Compound	Space group	Case	Method	Remark	Result	experimental value
samarium palladium phosphide (SmPdP)	P6$_{3}$/mmc	(11-20) surface plane, 4.1 Å film	PBEsol	-	work function 3.78 eV	-
MgScAu$_{2}$ intermetallic	Fm-3m	(110) surface plane, 14.0 Å film	HSE12s	doubtful: it includes the strain energy of another functional's geometry	surface energy 1.11 J/m²	-
ScRh4Ga3	Pmmm	neutral Ga vacancy (next to 6 Ga and 8 Rh), 32-atom cell	r2SCAN	-	density of states within about 0.4 eV of the Fermi level 0.270 states/eV per atom	-
Sr$_{2}$CoO$_{2}$Cl$_{2}$	I4/mmm	-	r2SCAN	-	lattice constant a 4.036 Å; lattice constant c 15.26 Å	a = 4.063, c = 15.125 Å (powder X-ray diffraction)
Hf$_{2}$PdCu intermetallic	P4/mmm	-	PET-MAD-S 1.6 (machine-learned potential)	-	lowest optical phonon at the zone centre (negative if imaginary) 72.42 cm⁻¹	-
WPt intermetallic	Amm2	Co on the Pt site (next to 4 Pt and 8 W), 1 in 18	PBEsol	-	density of states within about 0.4 eV of the Fermi level 0.627 states/eV per atom	-
MnPt3	P63/mmc	(0001) surface, 4.5 Å film	HSE06	-	density of states within about 0.2 eV of the Fermi level 0.362 states/eV per atom; spin polarisation near the Fermi level -4.99 %; largest spin moment on one atom 4.458 μB	-
rubidium lithium chromium iodide (Rb$_{2}$LiCrI$_{6}$)	P-3m1	-	r2SCAN	-	magnetic moment 0.30 μB per atom	-
YSc$_{2}$RhAl$_{3}$Si$_{2}$	Amm2	neutral Y on the Al site (site 2 of 2), 36-atom cell	r2SCAN+D3(BJ)+SOC	-	density of states within about 0.4 eV of the Fermi level 0.379 states/eV per atom	-
scheelite-type SrMoO$_{4}$	-	Y on the Mo site, 12.5% Y	AK13	-	net spin moment of the cell 3 μB; largest spin moment on one atom 0.572 μB	-
scandium niobium silicide (ScNbSi)	I4/mmm	(100) surface plane, 3.8 Å film	r2SCAN	-	surface energy 1.96 J/m²	-
Mg$_{2}$SeTe	R-3m	(11-20) surface plane, 6.0 Å film	PBEsol+D4	-	surface energy 0.93 J/m²	-
Y$_{2}$Se$_{2}$Te	Immm	-	HSE06	-	shear modulus (Hill average) 22.64 GPa; Young's modulus (Hill average) 57.54 GPa; Poisson's ratio (Hill average) 0.271; longitudinal speed of sound in a polycrystal 3.879 km/s; transverse speed of sound in a polycrystal 2.175 km/s; elastic Debye temperature 226.6 K	-
ZrPtNi4	F-43m	-	PBEsol+DMFT	-	largest lasting moment of a d shell in the paramagnet 0.156 μB; largest instantaneous moment of a d shell 1.026 μB	-
Zr2TaSiC4	P3m1	Ga substituting for Si, 1 in 4	r2SCAN+SOC	-	substitution energy -0.01 eV	-
titanium zinc nitride (Ti$_{3}$ZnN)	P6$_{3}$/mmc	neutral missing Ti atom, 30-atom cell, from the pure elements	r2SCAN+D3(BJ)-ATM	-	formation energy 3.42 eV	-
titanium tantalum zinc carbide (TiTaZnC)	-	(11-20)-oriented slab, about 9 Å thick (on the ordered crystal's own axes), with Zr for the outermost Ti	HSE12s+SOC	-	work function 2.93 eV	-
ZrPd6Ga	P4/mmm	Ag substituting for Pd (next to 2 Ga, 8 Pd and 2 Zr), 1 in 24	HSE06	doubtful	density of states within about 0.4 eV of the Fermi level 0.171 states/eV per atom	-
ZnIn$_{2}$GeN$_{4}$	I-42m	(100) surface plane, 9.5 Å film	HISS	-	calculated band gap 0.67 eV	-
TiTaWAl	F-43m	-	r2SCAN+SOC	-	volume 16.3 Å³ per atom	-
strontium indium tin oxide (SrIn$_{2}$SnO$_{6}$)	R-3	(11-20) surface plane, 5.5 Å film	HSE06	-	surface energy 0.95 J/m²	-
Hf$_{5}$ZrCoIn$_{2}$ intermetallic	Amm2	-	PET-OMat-S (machine-learned potential)	-	bulk modulus 102 GPa	-
ZrTiS$_{2}$Se$_{2}$	-	2D sheet	rev-vdW-DF2	doubtful: it includes the strain energy of another functional's geometry	energy of mixing from TiSSe and ZrSSe as such sheets 23.41 meV/atom	-
PtNiAl2	I-4m2	neutral Al-on-Pt antisite, 36-atom cell, from the pure elements	MS2	doubtful: it includes the strain energy of another functional's geometry	formation energy 1.72 eV	-
Ti$_{4}$WIn$_{3}$ intermetallic	P4/mmm	neutral W on the Ti site (12-fold site), 32-atom cell, from the pure elements	r2SCAN	-	formation energy 2.21 eV	-
InAlPSb	P3m1	-	PET-OMat-S (machine-learned potential)	-	shear modulus (Hill average) 21.25 GPa; Young's modulus (Hill average) 55.63 GPa; elastic constant C11 71.74 GPa; elastic constant C12 32.16 GPa; elastic constant C13 32.85 GPa; elastic constant C33 102.7 GPa	-
TiNb$_{5}$ intermetallic	Cmmm	(100) surface plane, 9.2 Å film	PBEsol	-	surface energy 2.23 J/m²	-
Co3PtNi2	P3m1	(11-20) surface, 5.1 Å film	HSEsol	-	calculated band gap 0.00 eV	-
hafnium niobium molybdenum nitride (HfNb$_{3}$Mo$_{2}$N$_{6}$)	P3m1	O on the N site (site 5 of 6), 16.7% O	PBEsol+DMFT	-	largest lasting moment of a d shell in the paramagnet 0.236 μB; largest instantaneous moment of a d shell 1.835 μB	-
vanadium platinum silicide (V$_{2}$PtSi$_{2}$)	P4/mbm	(100) surface plane, 12.4 Å film	HSE06	-	magnetic moment 0.62 μB per atom	-
BaMgZn$_{2}$ intermetallic	R-3m	-	vdW-DF-C09	-	density of states within about 0.4 eV of the Fermi level 0.680 states/eV per atom	-
LaY$_{3}$Ru$_{4}$Pb$_{4}$Si$_{4}$	Cm	-	HSEsol	-	volume 20.6 Å³ per atom	-